With HSE06@PBE, we obtain for Ge3N4 (space group P31c) a computed energy band gap of 3.68 eV.
Calculations on HfSi8V3 (space group No. 38) (+0.75% uniaxial deformation along [001]) with PBE yield a volume of 14.1 Å³/atom.
Calculations on CdPbSe2 (space group No. 123) with PET-OMAD-S (machine-learned potential) yield a ΔHf of -0.45 eV atom⁻¹.
With PBEsol, we obtain for Al3GaO8Zn2 (space group No. 166) a total (electronic + ionic) dielectric constant of 9.4.
With PBE+D3(BJ), we obtain for PtS2 (space group P-3m1) (-1.6% biaxial strain in the (0001) plane) a strain along the (0001) plane normal of 2.988 %.
Calculations on ScTaO4 (space group Cmmm) with PBE yield a softest optical mode frequency at q = 0 (negative if unstable) of -42.91 cm⁻¹.
Calculations on silver sulfide (space group No. 225) (pressurized to 4 GPa) with PBE0 (remark: doubtful: the k-mesh, or the interpolation on it, may be too coarse) yield a computed energy band gap of 0.46 eV. In the lab, Ag2S (P21/c) at ambient pressure shows a band gap of 1.03 eV.
With HSE06@PBE, we obtain for monoclinic aluminum niobate (space group No. 12) (+1% uniaxial deformation along [001]) a computed smallest valence-to-conduction band gap at the same k-point of 5.792 eV.
Calculations on FeMnPd6 (space group No. 123) (using the MnFeNi6 cell parameters) with PBE yield a computed energy band gap of 0.00 eV.
With WC, we obtain for a sheet of CrSBr (+1.2% uniaxial strain in its plane, at right angles to a shortest lattice vector) a computed energy band gap of 0.46 eV.
Calculations on CoV2C2 (space group Pnnm) with PBE yield a lattice constant a of 6.933 Å, a cell parameter along the b axis of 8.574 Å and a c-axis length of 3.002 Å.
With PBE, we obtain for Co3Pd (space group No. 44) (ferromagnetic order) an electronic density of states near the Fermi level (within about 0.4 eV) of 1.025 states/eV per atom, a spin polarization around the Fermi energy of -71.41 % and a largest atomic spin magnetic moment of 1.798 Bohr magnetons.
With GLLB-SC, we obtain for MgZnO2 (space group P3m1) (-0.75% uniaxial strain along [0001]) a computed smallest valence-to-conduction band gap at the same k-point of 3.631 eV. In the lab, MgZnO2 (alloy, P63mc) shows a band gap of 4.5 eV (film).
Calculations on ordered Ge0.5Si0.5O2 (space group No. 186) with LDA (remark: doubtful) yield a directional harmonic mean hole mass ⟨1/mh*⟩⁻¹ of 1.805 m₀.
With PBEsol, we obtain for Al7N8Y (space group No. 123) (pressurized to 3 GPa) a lattice constant a of 3.001 Å, a c-axis length of 16.37 Å, a mass density of 4.390 g/cc, an average nearest-neighbor distance of 1.976 Å, a shortest Al–neighbor distance in the first coordination shell of 1.949 Å and a first-shell Al bond distance (max.) of 2.307 Å.
With SevenNet-l3i5 (machine-learned potential), we obtain for PtNi3Ge2Si2 (space group Pm) (remark: without LO-TO splitting) a highest-frequency Γ mode without LO–TO splitting of 373 cm⁻¹.
Calculations on Fe8Hf3Nb (space group No. 156) (spin-paired calculation) with r2SCAN yield an electronic density of states near the Fermi level (within about 0.4 eV) of 1.382 states/eV per atom and an energy difference E − E(FM start) of 514.3 meV per Fe atom.
With PW91, we obtain for willemite-II silicon nitride (ε_biax = -1.5% in the (001) plane) a volume of 9.6 Å³/atom. Experimentally, unstrained Si3N4 (P63/m) has a volume of 10.39 Å³/atom (150 K, diffraction).
With PET-MAD-S 1.6 (machine-learned potential), we obtain for rock salt aluminum phosphide (space group No. 225) a modulus of rigidity (Hill average) of 65.23 GPa, a polycrystalline Young's modulus (Hill) of 162.1 GPa, an elastic stiffness coefficient c11 of 200.5 GPa, an elastic stiffness coefficient c12 of 56.88 GPa and an elastic stiffness coefficient c44 of 61.16 GPa.
With PET-OMat-S (machine-learned potential), we obtain for antiperovskite CFe3Zn a volume of 10.6 Å³/atom.
Calculations on barium calcium tungstate (space group No. 87) (ε_biax = -1.2% in the (110) plane) with PBEsol (remark: doubtful) yield a directional harmonic mean hole mass ⟨1/mh*⟩⁻¹ of 3.288 m₀.
Calculations on Al3GaBi4 (space group P-43m) (+0.5% biaxial strain in the (001) plane) with PBEsol yield an E_strained − E_unstrained of 0.221 meV/atom and an average in-plane normal stress (+ tensile, − compressive) of 0.280 GPa.
Calculations on Co2Cu4Pt (space group No. 160) with EAM (force field) (remark: without LO-TO splitting) yield a highest-frequency Γ mode without LO–TO splitting of 282 cm⁻¹.
With PBEsol, we obtain for CaSi2Tl2 (space group No. 99) (ε_biax = -1% in the (110) plane) a strain along the (110) plane normal of 0.626 %.
With r2SCAN, we obtain for an atomically thin sheet of Br2LaZr (isotropic in-plane strain of +1.2%) an electronic density of states near the Fermi level (within about 0.2 eV) of 1.067 states/eV per atom, an E_strained − E_unstrained of 1.788 meV/atom and a mean normal membrane stress (tension positive) of 0.895 N/m.
With PBEsol, we obtain for KO12P3Sn4 (space group No. 161) (remark: doubtful: the result may have an error that comes from the set-up or the analysis) a CBM effective mass of 1.34 m₀.
With PBEsol, we obtain for an atomically thin sheet of ordered VS1.5Se0.5 an electronic density of states near the Fermi level (within about 0.2 eV) of 0.573 states/eV per atom, a spin polarization around the Fermi energy of -12.45 % and a largest atomic spin magnetic moment of 0.699 Bohr magnetons.
Calculations on Sn3TiS4Se4 (space group P-3m1) with vdW-DF yield a CBM effective mass of 0.59 m₀.
With PET-OMAD-S (machine-learned potential), we obtain for In2GaAlAs4 (space group Pmm2) a volume of 25.4 Å³/atom.
Calculations on SnSSe (space group C2/m) (-1% uniaxial strain along [010]) with GW (G0W0 from PBEsol) yield a computed energy band gap of 1.19 eV. Experiment gives SnSSe (alloy, P-3m1) a band gap of 1.59 eV (nanostructure, diffuse reflectance).
Calculations on high quartz (silica) (+0.75% uniaxial deformation along [1-100]) with PET-OMat-S (machine-learned potential) yield an E_strained − E_unstrained of 0.318 meV/atom and a uniaxial normal stress (compression negative) of 0.968 GPa.
With HSE06, we obtain for Ge3Sb2Se3Te3 (space group No. 12) a computed energy band gap of 0.00 eV.